Q: What does PBEsol give for a (11-20) slab of K4PtPd [R-3m, rhombohedral] (8.0-Å-thick slab)?
A: The IP is 3.09 eV.

Q: What does PBEsol give for a neutral vacancy on the Te sublattice (next to 3 Sb and 3 Sn) in a sheet of SnBiSbTe4 (calculated in a cell of 28 atoms)?
A: The IP is 4.39 eV.

Task: estimate the PBEsol result for a (010) slab of Cd4SeTe3 [Cm, monoclinic] (11.5-Å-thick slab).
Answer: IP 5.47 eV

Q: What does PBEsol give for the (11-20) surface of CdZn3O4 [P3m1] (8.2 Å film)?
A: The IP is 5.92 eV.

Q: What does PBEsol give for a (11-20) slab of AlBN2 [R3m, rhombohedral] (7.1-Å-thick slab)?
A: The IP is 4.86 eV.

Task: estimate the PBE+D3(BJ) result for a (0001) slab of hexagonal lutetium(III) oxide (11.5-Å-thick slab).
Answer: IP 6.48 eV

Task: estimate the LDA result for a (11-20) slab of Zn2SSe [R3m, rhombohedral] (7.9-Å-thick slab).
Answer: IP 6.02 eV

Q: What does PBEsol give for the (001) surface of monoclinic HfO2 [P21/c] (10.3 Å film)?
A: The IP is 7.12 eV.

Q: What does PBEsol give for a (100) slab of Cs2FI [P4/mbm, tetragonal] (17.4-Å-thick slab)?
A: The IP is 3.32 eV.

Q: What does PBEsol+D3(BJ)-ATM+SOC give for a nanosheet of 3R-tungsten disulphide [R3m, rhombohedral] (4-layer) (remark: doubtful)?
A: The IP is 4.74 eV.
Measurements on WS2 (R3m) find an ionisation energy of 5.74 eV (film, 1 layer).

Task: estimate the PBEsol result for a nanosheet of CdTiBrCl5.
Answer: IP 7.49 eV

Q: What does PBEsol give for a (100) slab of barium carbonate (BaCO3) [C2/m, monoclinic] (10.1-Å-thick slab)?
A: The IP is 5.28 eV.

Task: estimate the PBE result for a (110) slab of zinc-blende magnesia (4.9-Å-thick slab).
Answer: IP 5.19 eV
Experimentally, MgO (Fm-3m) has an ionisation energy of 9.1 eV (UPS).

Task: estimate the PBEsol result for the (010) surface of BaSeO3 [P21/m] (8.5 Å film).
Answer: IP 6.01 eV

Q: What does HSE06@PBE give for a (100) slab of InAlP2 [P-4m2, tetragonal] (10.0-Å-thick slab)?
A: The IP is 5.74 eV.

Q: What does PBE+D3(BJ) give for a (11-20) slab of 2H-gallium(III) antimonide (8.6-Å-thick slab)?
A: The IP is 4.62 eV.
Experimentally, GaSb (F-43m) has an ionisation energy of 4.8 eV (photoemission threshold).

Task: estimate the r2SCAN result for a (11-20) slab of sodium lanthanum oxide (NaLaO2) [R-3m, rhombohedral] (7.2-Å-thick slab).
Answer: IP 3.84 eV

Q: What does r²SCAN+SOC give for a (11-20) slab of InBP2 [R3m, rhombohedral] (9.1-Å-thick slab)?
A: The IP is 4.87 eV.

Task: estimate the PBEsol result for a (110) slab of thorium(IV) chloride (ThCl4) [I4_1/amd, tetragonal] (14.9-Å-thick slab).
Answer: IP 8.16 eV

Task: estimate the HSE06@PBE result for a (0001) slab of beta-trisilicon tetranitride (5.9-Å-thick slab).
Answer: IP 7.05 eV

Task: estimate the PBE+D3 result for a (11-20) slab of CaZn2As2 [P-3m1, trigonal] (4.2-Å-thick slab).
Answer: IP 4.71 eV

Q: What does revPBE+D3 give for the (010) surface of GaAlN2 [Cm] (7.9 Å film)?
A: The IP is 5.53 eV.

Task: estimate the HSE06@PBE result for a nanosheet of WMoS2Se2 [Cm, monoclinic] (2-layer) (remark: doubtful).
Answer: IP 4.62 eV

Task: estimate the r2SCAN result for a (110) slab of zinc-blende cadmium(II) selenide (6.6-Å-thick slab).
Answer: IP 5.88 eV
As measured, CdSe (phase not stated) has an ionisation energy of 6.62 eV (single crystal, (110) face, 1x1 surface).

Q: What does r²SCAN+D3(BJ) give for the (010) surface of InGaAlP3 [Cm] (3.9 Å film)?
A: The IP is 5.94 eV.

Task: estimate the PBEsol result for the (111) surface of C [Fd-3m] (6.2 Å film, hydrogen-capped).
Answer: IP 3.72 eV

Task: estimate the PBE result for a neutral vacancy on the Te sublattice in a sheet of Bi2Se2Te (calculated in a cell of 35 atoms).
Answer: IP 5.11 eV

Q: What does LDA give for a (11-20)-cut slab of Hg2Zn3S5 (~8 Å thick, indexed on the ordered crystal's axes, outermost S replaced by Se)?
A: The IP is 5.83 eV.

Q: What does PBE+D3 give for a (10-10) slab of magnesium telluride (MgTe) [P6_3mc, hexagonal] (7.9-Å-thick slab)?
A: The IP is 5.77 eV.

Q: What does HSE06@PBE give for the (100) surface of rutile SnO2 [P42/mnm] (7.2 Å film)?
A: The IP is 9.19 eV.
Experiment gives SnO2 (P42/mnm) an ionisation energy of 7.9 eV (valence band maximum relative to vacuum).

Task: estimate the PBE result for a nanosheet of PbSnO2 [P2_1/m, monoclinic] (2-layer).
Answer: IP 4.18 eV

Q: What does WC give for the (110) surface of zinc-blende AlAs [F-43m] (14.1 Å film)?
A: The IP is 5.26 eV.
Experiment gives AlAs (F-43m) an ionisation energy of 6 eV.